tetragonal BiCuOSe (P4/nmm, no. 129) / r²SCAN+D3 / longitudinal speed of sound 3.96 km/s / transverse speed of sound 2.03 km/s / Debye temperature 262 K; vs lab value: longitudinal speed of sound = 3.29 km/s (polycrystal, 295 K, ultrasonic pulse-echo), transverse speed of sound = 1900 m/s (298 K), Debye temperature = 243 K (from elastic constants)
rhombohedral B4C / rVV10 / longitudinal speed of sound 13.8 km/s / transverse speed of sound 8.58 km/s / Debye temperature 1438 K; vs lab value: longitudinal speed of sound = 14.07 km/s (ceramic, ultrasonic), transverse speed of sound = 8.74 km/s (ceramic, 298 K, hot-pressed, 97% purity, about 99% dense, unstressed, ultrasonic pulse-echo), Debye temperature = 1300 K (rhombohedral)
hexagonal WC (P-6m2) / r²SCAN+D4 / longitudinal speed of sound 7.19 km/s / transverse speed of sound 4.38 km/s / Debye temperature 658 K; vs lab value: longitudinal speed of sound = 7.18 km/s (ceramic, 98.5% dense, sound velocity measurement), transverse speed of sound = 4.3 km/s (ceramic, hot-pressed, 2.8 wt% W2C, about 1% porosity), Debye temperature = 621 K (calorimetric, per gram-atom basis, average or preferred value, low-temperature heat capacity)
alunite (KAl3(SO4)2(OH)6) / optB86b-vdW / longitudinal speed of sound 6.99 km/s / transverse speed of sound 4.36 km/s / Debye temperature 667 K